tetragonal Mg₂Cu₃O₅ (I4̄m2), under an applied pressure of 12 GPa by DFT (PBE) => magnetization M 0.3 μB/atom
tetragonal Cu₂HfVO₄ (P4/mmm) by DFT (PBEsol) => magnetization M 0.3 μB/atom
monoclinic Fe₅Ni₂Pt (Pm), under an applied pressure of 6 GPa by DFT (PBEsol) => magnetization M 1.8 μB/atom
hexagonal LaMn₃Si₂ (P6/mmm), FM ordering by DFT (PBE) => magnetization M 0.9 μB/atom
orthorhombic FeCoPd₂ (Cmmm) by PW91 => magnetization M 1.4 μB/atom
monoclinic Sr₃CoNb₂O₉ (C2) by PBE+U => magnetization M 0.2 μB/atom
B2 CoFe (Pm3̄m), uniaxial [001] strain of +2.4% by DFT-LDA => magnetization M 2.1 μB/atom [experiment: unstrained CoFe (Pm-3m): saturation moment per atom = 2.5 μB (0 K)]
VAsBr, free-standing 2D crystal, same cell size and shape as TaAsBr by DFT (PBEsol) => magnetization M 0.2 μB/atom
trigonal Na₂VF₆ (P3̄m1) by PBE+D3(BJ) => magnetization M 0.1 μB/atom
MnS (P63/mmc), -0.8% uniaxial strain along [11-20] by DFT (PBE) => magnetization M 0.0 μB/atom
tetragonal AgV₂Sb₃ (P4̄m2), same cell size and shape as AgHf₂Sb₃ by r2SCAN meta-GGA => magnetization M 0.8 μB/atom
cubic Fe₃Co (Pm3̄m), same cell size and shape as Fe₃Pt by LAK => magnetization M 2.7 μB/atom [experiment: unstrained Fe0.75Co0.25 (alloy, Im-3m): saturation moment per atom = 2.45 μB (magnetization)]
CoNi3 (Cmmm), -1% biaxial strain in the (001) plane by r2SCAN meta-GGA => magnetization M 1.0 μB/atom [experiment: unstrained CoNi3 (alloy, Fm-3m): saturation moment per atom = 0.9625 μB (magnetic induction)]
monoclinic KCoZr₂F₁₁ (C2/m) by r2SCAN meta-GGA => magnetization M 0.2 μB/atom
orthorhombic Rb₂NiGe₂O₆ (C222₁) by PBE+U => magnetization M 0.2 μB/atom
PbTi2HfO6 (P4/mmm) by PBE+rVV10L => magnetization M 0.1 μB/atom
MnSe2 (Pa-3) by DFT-LDA => magnetization M 0.3 μB/atom [experiment: MnSe2 (P-3m1): saturation moment per atom = 1.3 μB (monolayer, film, approximate, MBE-grown on GaSe-seeded GaAs)]
half-Heusler NiTiSb, same cell size and shape as NiMnSb by AM05 => magnetization M 0.0 μB/atom
tetragonal KCoO₄ (I4₁/a) by DFT (PBE) => magnetization M 0.3 μB/atom
monoclinic Li₄CuCoO₄ (P2/m), (001) plane strained biaxially by -1% by RPBE => magnetization M 0.0 μB/atom
L10 FePd by LAK => magnetization M 1.7 μB/atom [experiment: FePd (disordered fcc, Fm-3m): saturation moment per atom = 1.5 μB (298 K, atomically disordered)]
Y2Co3Si5 (C2/c) by DFT (PBE) => magnetization M 0.0 μB/atom
orthorhombic CuMnVO₄ (Cmcm) by r2SCAN meta-GGA => magnetization M 0.0 μB/atom
rhombohedral TiAlO₃ (R3c) by DFT (PBE) => magnetization M 0.2 μB/atom
orthorhombic Mn₂Ga₄O₉ (Pbam) by r2SCAN meta-GGA => magnetization M 0.5 μB/atom
KMnP (P4/nmm), at 2 GPa by DFT-LDA (remark: not the ground state) => magnetization M 0.5 μB/atom
orthorhombic MnFeCoNi₉ (Amm2) by r2SCAN meta-GGA => magnetization M 1.2 μB/atom
orthorhombic Ba₂Sr₂V₃O₁₀ (Fmm2) by r2SCAN meta-GGA => magnetization M 0.2 μB/atom
rhombohedral Mn₃RuSi₄ (R3), under an applied pressure of 4 GPa by DFT (PBE) => magnetization M 0.4 μB/atom
tetragonal BaMnSn₂ (I4/mmm) by HSE03 => magnetization M 0.1 μB/atom
MnFeTe2 (P-3m1), +1% uniaxial strain along [0001] by DFT (PBE) => magnetization M 1.2 μB/atom
orthorhombic CdMnZnS₃ (Imm2), (001) plane strained biaxially by +1.5% by DFT (PBEsol) => magnetization M 0.0 μB/atom